Calculated properties

We ran r2SCAN+rVV10 on UPt8 (I4/mmm) and found that its net magnetic moment is 0.00 μB per atom.
We ran r²SCAN on Sr2OTe (P4/nmm) and found that its net magnetic moment is 0.00 μB per atom.
When BaBPO5 (P3221) is calculated with HSE06, the calculated band gap is 7.52 eV.
We ran r²SCAN on Cu2GaAlSe4 (I-4) and found that its energy of the cheapest swap of two unlike atoms is -0.01 eV.
We ran r2SCAN+rVV10 on Rb2SiS3 (C2/m) and found that its depth of the self-trapped hole's level is 1.22 eV and its hole self-trapping energy is 0.383 eV.
We ran RPBE against the same mixture relaxed again on La3Ni4Si4 (Immm) (compare: mixture) and found that its energy in RPBE above the mixture of its competing phases is -3 meV per atom.
When the (221) surface plane of Hf2NbAl (Cmcm) is calculated with r²SCAN, the work function is 4.22 eV.
When YN (Fm-3m) is measured, the volume is 14.65 Å³/atom (diffraction). When rock salt YN (Fm-3m) (spin-restricted) is calculated with r²SCAN, the volume is 14.7 Å³ per atom.